{"formula": "Ag2Ba2PSb", "sg": "P-6m2, no. 187", "case": "at the lattice parameters of Ba2Ag2PAs", "xc": "SevenNet-0 (machine-learned potential)", "VRH shear modulus G [GPa]": 20.65, "polycrystalline Young's modulus (Hill) [GPa]": 56.00, "elastic constant C11 [GPa]": 108.6, "elastic constant C12 [GPa]": 70.55, "elastic constant C13 [GPa]": 43.95, "elastic constant C33 [GPa]": 74.05}
{"formula": "GaInNSb", "sg": "R3m, no. 160", "xc": "PET-OMat-S (machine-learned potential)", "incompressibility [GPa]": 59}
{"formula": "Ni6PtMn", "sg": "P4/mmm, no. 123", "case": "at 5 GPa", "xc": "MACE-MPA-0 (machine-learned potential)", "V/N [Å^3/atom]": 11.5}
{"formula": "ordered Sc0.5In0.5N", "sg": "R-3m, no. 166", "xc": "PBE", "remark": "doubtful: it includes the strain energy of another functional's geometry", "formation energy from the elements [eV per atom]": -0.77}
{"formula": "anti-NiAs-type niobium mononitride", "case": "(0001) in-plane biaxial strain of +3%, no out-of-plane cell relaxation", "xc": "rSCAN", "density of states N(E) averaged over approximately E_F ± 0.2 eV [states/eV per atom]": 0.220, "Fermi-surface average of v_F [10⁵ m/s]": 4.341, "E_strained − E_unstrained [meV atom⁻¹]": 45.79, "mean in-plane stress σ_∥ (positive = tensile) [GPa]": 21.37}
{"formula": "W2RbO6", "sg": "Fm-3m, no. 225", "xc": "vdW-DF-cx", "density of states N(E) averaged over approximately E_F ± 0.2 eV [states/eV per atom]": 0.147}
{"formula": "4H-ZnS", "sg": "P63mc", "xc": "PBE+D3(BJ)", "remark": "doubtful: it includes the strain energy of another functional's geometry", "formation energy from the elements [eV per atom]": -0.87, "lab value": "ZnS (sphalerite, F-43m): formation enthalpy = -205.98 kJ/mol (298.15 K)"}
{"formula": "NaHZnSiO4", "sg": "P212121, no. 19", "case": "+1.5% biaxial strain parallel to (100)", "xc": "PBEsol", "remark": "doubtful: the k-points may have missed a band edge, or a crossing of bands", "hole effective mass (harmonic mean over directions) [m_e]": 2.090}
{"formula": "MoCrN2", "sg": "P-3m1, no. 164", "case": "+2% biaxial strain parallel to (0001)", "xc": "MACE-MPA-0 (machine-learned potential)", "E_strained − E_unstrained [meV atom⁻¹]": 14.10, "mean in-plane stress σ_∥ (positive = tensile) [GPa]": 11.39}
{"formula": "AlGaIn2Se6", "case": "isolated sheet", "xc": "PBE", "hole effective mass (harmonic mean over directions) [m_e]": 0.470}
{"formula": "Ti3ReS8", "sg": "P-6m2", "xc": "PBE", "remark": "doubtful", "density of states N(E) averaged over approximately E_F ± 0.4 eV [states/eV per atom]": 0.410}
{"formula": "ordered AlSe0.5S0.5", "sg": "P-6m2, no. 187", "xc": "PBE+D3(BJ)", "incompressibility [GPa]": 32}
{"formula": "Mg2TiO4", "sg": "P4122", "case": "-4.5% biaxial strain in the (001) plane", "xc": "PBE0", "calculated smallest direct gap [eV]": 5.931}
{"formula": "CdSnSi2O7", "sg": "C2", "xc": "PBEsol", "average electron effective mass [m_e]": 0.36}
{"formula": "Cu3AgAs4S4", "sg": "Pm, no. 6", "case": "-3% biaxial strain parallel to (001)", "xc": "PW91", "density of states N(E) averaged over approximately E_F ± 0.4 eV [states/eV per atom]": 0.090}
{"formula": "FeCrAs", "sg": "P-62m, no. 189", "xc": "r2SCAN", "remark": "not the ground state", "density of states N(E) averaged over approximately E_F ± 0.2 eV [states/eV per atom]": 0.911, "spin polarization near the Fermi level [%]": -42.58, "largest local spin magnetic moment μ_spin [μB]": 2.892, "lab value": "ordered moment = 0.89 μB (single crystal, for Cr, 2.5 K, single-crystal neutron diffraction)"}